Computed values

PbBi2Se4 (#166); r²SCAN+rVV10; density: 7.70 g cm⁻³; energy above the lowest-energy combination of other phases: 1 meV/atom; cohesive energy per atom: 3.22 eV/atom
Sr4Ti3O10 (#139); r²SCANh; theoretical smallest valence-to-conduction band separation at the same k-point: 3.46 eV; theoretical band gap with SOC: 3.12 eV; density: 5.10 g cm⁻³; energy above the lowest-energy combination of other phases: -1 meV/atom; vs experiment: Sr4Ti3O10 (I4/mmm): band gap = 3.39 eV (film, 49.3 nm, in the basal plane, ellipsometry and reflectivity)
Sc3Ir2In3 (#189); the Boltzmann equation for a metal (on r²SCAN's electron-phonon coupling, with PBEsol's spin-orbit correction); electronic mean free path ℓ at T = 300 K from r²SCAN, with any spin–orbit coupling correction included: 4.8 nm; resistivity due to electron-phonon scattering at 300 K: 33.60 μΩ-cm; electrical resistivity of a square nanowire 8 nm wide at 300 K (r2SCAN, with any SOC correction): 28.7 μΩ-cm; electron transport relaxation time τtr at 300 K (Drude model, r2SCAN, incl. any SOC correction): 8.3 fs; r2SCAN electrical resistivity anisotropy ratio (max/min, including any SOC correction): 1.70; r2SCAN electron-phonon resistivity at 300 K in the lowest-resistivity direction, including any SOC correction: 24.41 μΩ-cm
Ta5Rh (#12); the Boltzmann equation for a metal (on r²SCAN's electron-phonon coupling, with PBEsol's spin-orbit correction); electronic mean free path ℓ at T = 300 K from r²SCAN, with any spin–orbit coupling correction included: 8.1 nm; resistivity due to electron-phonon scattering at 300 K: 14.57 μΩ-cm; electrical resistivity of a square nanowire 8 nm wide at 300 K (r2SCAN, with any SOC correction): 24.9 μΩ-cm; electron transport relaxation time τtr at 300 K (Drude model, r2SCAN, incl. any SOC correction): 11.7 fs; r2SCAN electrical resistivity anisotropy ratio (max/min, including any SOC correction): 1.59; r2SCAN electron-phonon resistivity at 300 K in the lowest-resistivity direction, including any SOC correction: 12.60 μΩ-cm
Li4CoMn3(PO4)4 (#6); r²SCAN+U; density: 3.53 g cm⁻³; energy above the lowest-energy combination of other phases: 2 meV/atom
Ba9Ge4O (#87); r2SCAN meta-GGA; atomic volume: 36 Å3/atom
4H-zinc sulfide (21-30); r2SCAN meta-GGA; specific surface energy: 0.6 J m⁻²
KLuO2 (R-3m); HSE06 hybrid DFT; static relative permittivity: 13
Cu3SbSe3 (#19); DD-RSH-CAM with spin-orbit coupling; theoretical DD-RSH-CAM minimum direct gap minus fundamental gap: 0.24 eV
ThCo2Ga3 (10-10) (#191); r2SCAN meta-GGA; specific surface energy: 1.4 J m⁻²
BaMg5Al2 (#71); r2SCAN meta-GGA; theoretical band gap: 0.0 eV
SbAsTe3 (40-1) (#12); r²SCAN+rVV10; specific surface energy: 0.3 J m⁻²
YZr3N4 (#65); r²SCAN, from the Fermi surface; ⟨ωp⟩: 6.69 eV
molybdenum mononitride (MoN) (#194), (10-10) slab; r2SCAN meta-GGA; specific surface energy: 2.2 J m⁻²
LiTi3N4 (#65); r²SCAN+DMFT at 600 K with no U on the anions; optical spectral weight ratio SW_DMFT/SW_band (0.5 eV cutoff): 91 %; DMFT luminous transmittance of a 10 nm thick metallic film: 54 %; solar-weighted absorptance of a smooth, flat surface from dynamical mean-field theory: 58.8 %; α_DMFT(λ = 5000 nm): 43.0 per μm; reflectance at a wavelength of 5000 nm from dynamical mean-field theory: 96 %; energy gap of the paramagnetic phase in the DMFT optical-response calculation: 0.0 eV
calcium indate (CaIn2O4) (#14); r²SCANh; theoretical band gap: 2.6 eV; vs experiment: CaIn2O4 (Pnma): band gap = 3.2 eV (powder, approximate, RuO2-loaded photocatalyst)